{"formula": "NpOI", "sg": "P4/nmm", "case": "sheet, 1 layer", "xc": "r2SCAN+D3(BJ)", "largest spin moment on one atom [μB]": 3.356}
{"formula": "cotunnite-type MnF2", "sg": "Pnma", "case": "(001) surface, 13.7 Å film", "xc": "r2SCAN+rVV10", "remark": "not the ground state", "largest spin moment on one atom [μB]": 4.413}
{"formula": "triclinic NiTe2V2O10", "sg": "P-1, No. 2", "xc": "r²SCAN", "largest spin moment on one atom [μB]": 1.638}
{"formula": "CuGeF6", "sg": "P-1", "xc": "r2SCAN+D3(BJ)-ATM", "largest spin moment on one atom [μB]": 0.819}
{"formula": "trigonal InNiRbCl6", "sg": "P312, No. 149", "xc": "SCAN+rVV10", "largest spin moment on one atom [μB]": 1.621}
{"formula": "KTlCl2", "sg": "R-3m", "case": "neutral H interstitial, 28-atom cell", "xc": "MS-PBEl", "remark": "doubtful: differences from other cells or methods may come from unequal k-meshes, smearings or other settings", "largest spin moment on one atom [μB]": 0.336}
{"formula": "Na2ScCrSe4", "sg": "P2/m", "xc": "SOGGA11", "largest spin moment on one atom [μB]": 2.929}
{"formula": "monoclinic Ag2Cr2SbS6", "sg": "C2/m, No. 12", "xc": "PBEsol+U+SOC", "largest spin moment on one atom [μB]": 3.091, "largest orbital moment on one atom, in size [μB]": 0.029}
{"formula": "CrLiRb2I6", "case": "thin (10-10)-oriented layer, about 14 Å thick, orientation given in the ordered crystal's axes, with chlorine in place of the outermost iodine", "xc": "r²SCAN", "largest spin moment on one atom [μB]": 3.112}
{"formula": "kaliochalcite (KH3Cu2S2O10)", "case": "Au_Cu center, on 1 of 4 sublattice sites", "xc": "WC", "largest spin moment on one atom [μB]": 0.568}
{"formula": "orthorhombic VTiO4", "sg": "Pca2_1, No. 29", "xc": "mBJ", "largest spin moment on one atom [μB]": 0.873}
{"formula": "triclinic MgSb2P2O10", "sg": "P1, No. 1", "case": "C_P center (site 1 of 2), on 1 of 6 sublattice sites", "xc": "HSE", "remark": "doubtful", "largest spin moment on one atom [μB]": 0.178}
{"formula": "tetragonal RuRb2Cl5Br", "sg": "I4mm, No. 107", "case": "(100) surface plane, 10.6 Å thick film", "xc": "HSEsol", "largest spin moment on one atom [μB]": 1.547}
{"formula": "monoclinic IrBa3O6", "sg": "C2/m, No. 12", "case": "(010) surface plane, 12.0 Å thick film", "xc": "r²SCAN", "remark": "not the ground state", "largest spin moment on one atom [μB]": 1.355}
{"formula": "monoclinic TaCrCa2O6", "sg": "C2/m, No. 12", "xc": "SOGGA11", "remark": "not the ground state", "largest spin moment on one atom [μB]": 2.670}
{"formula": "KGdS2", "sg": "R-3m", "case": "(11-20) surface, 8.1 Å film", "xc": "DFT-LDA", "largest spin moment on one atom [μB]": 7.132}
{"formula": "triclinic CoAuF6", "sg": "P-1, No. 2", "xc": "TASK", "largest spin moment on one atom [μB]": 3.221}
{"formula": "tetragonal AlFe2Mn", "sg": "I4/mmm, No. 139", "xc": "r²SCAN", "largest spin moment on one atom [μB]": 2.648}
{"formula": "K3TiCl6", "sg": "R-3", "xc": "r²SCAN", "largest spin moment on one atom [μB]": 0.876}
{"formula": "orthorhombic Mn3Rb2S4", "sg": "Ibam, No. 72", "xc": "r2SCAN+rVV10", "remark": "not the ground state", "largest spin moment on one atom [μB]": 4.407}
{"formula": "trigonal OsAgKCl6", "sg": "P312, No. 149", "xc": "r2SCAN+rVV10", "largest spin moment on one atom [μB]": 1.448}
{"formula": "rutile GeO2", "sg": "P42/mnm", "case": "Ru substituting for Ge, 1 in 8", "xc": "GGA-PBEsol", "remark": "doubtful: two programs disagree under PBEsol", "largest spin moment on one atom [μB]": 1.144}
{"formula": "triclinic WCuO4", "sg": "P-1, No. 2", "expt.": "ordered moment 0.67 μB (triclinic cuproscheelite, for Cu)", "xc": "optB88-vdW", "remark": "not the ground state", "largest spin moment on one atom [μB]": 0.002}
{"formula": "MnSO4", "sg": "Cmcm", "expt.": "ordered moment 4.8 μB (orthorhombic, for Mn, 4.2 K)", "xc": "MS2", "largest spin moment on one atom [μB]": 4.477}